Calculated properties

According to GGA-PBEsol, Ba2Al3Si in P-6m2 has a mean density of states in a window of roughly ±0.2 eV centred on EF of 0.760 states/eV per atom, an arithmetic mean of the Voigt and Reuss shear moduli of 28.88 GPa, a Young's modulus (Voigt–Reuss–Hill average) of 71.27 GPa, a c11 of 91.49 GPa, a c12 of 38.89 GPa and a c13 of 20.82 GPa.
At the r²SCAN level, orthorhombic CSi7 in No. 38 shows a D_calc of 2.486 g/cm³, a mean NN distance of 2.143 angstrom, an a of 3.645 angstrom, a lattice constant b of 7.356 angstrom, a c-axis lattice parameter of 10.39 angstrom and a mean distance between the carbon site and the 4 closest atoms of 2.064 angstrom.
According to r²SCAN, monoclinic ZnCdMgS3 in No. 8 has an average ε∞ of 4.814 and an isotropically averaged refractive index n(λ → ∞) of 2.194.
At the PET-OMat-S+D3(BJ) (machine-learned potential) level, chalcopyrite MgSiAs2 (biaxial ε∥ = -2%, (110) plane) shows a ΔE vs. the undeformed cell of 4.390 meV per atom and an average of the two in-plane principal stresses (tension taken as positive) of -1.573 GPa.
At the MACE-MPA-0 (machine-learned potential) level, Sc4GeSe2P in P2/m shows an arithmetic mean of the Voigt and Reuss shear moduli of 55.00 GPa, a Young's modulus (Voigt–Reuss–Hill average) of 131.4 GPa, a Poisson's ratio (Hill) of 0.195, a longitudinal sound speed in the polycrystalline material of 5.660 km/s, a transverse wave speed cT in a polycrystalline solid of 3.486 km/s and a Debye characteristic temperature from elastic data of 420.2 K.
According to r²SCAN, monoclinic Y4S2TeSeH4 in No. 12 has an average volume per atom of 16.7 Å³/atom.
At the r²SCAN level, Be4Si3CN8 in C2 (remark: without LO-TO splitting) shows a highest optical phonon frequency at Γ of 1050 cm⁻¹.
According to GGA-PBEsol, CsK2InCl6 in R3 (-2% biaxial strain in the (0001) plane) has a low-frequency dielectric constant of 5.8.
At the PBEsol+DMFT level, tetragonal RhCaSi in No. 129 shows a maximum long-time d-shell magnetic moment in the paramagnetic phase of 0.036 Bohr magnetons, a largest instantaneous d-shell magnetic moment of 1.137 Bohr magnetons and a mass enhancement factor of 1.026.
At the GGA-PBEsol level, orthorhombic SnLi2K2Te4 in No. 42 (biaxial ε∥ = +1.2%, (001) plane) (remark: without LO-TO splitting) shows a highest optical phonon frequency at Γ of 364 cm⁻¹.
At the r²SCAN level, tetragonal Al3Ga2InP6 in No. 115 (at 1.5 GPa) shows a Tr(κL)/3 at 300 K of 34.20 W/mK, an in-plane (⊥ c) lattice thermal conductivity at 300 K of 40.40 W/mK, a c-axis lattice thermal conductivity at 300 K of 21.81 W/mK and an orientation-averaged phonon thermal conductivity at 300 K for isotopically pure material of 34.74 W/mK.
At the GGA-PBEsol level, CaF2-type NiSi2 shows a mean density of states in a window of roughly ±0.2 eV centred on EF of 0.298 states/eV per atom, an average Fermi velocity of 6.564 10⁵ m/s, a direction-averaged ωp of 5.518 eV and a product of resistivity and electron mean free path, averaged over directions of 12.95 10⁻¹⁶ Ω m². As measured, it has a plasma energy of 4.6 eV (Drude fit to optical constants).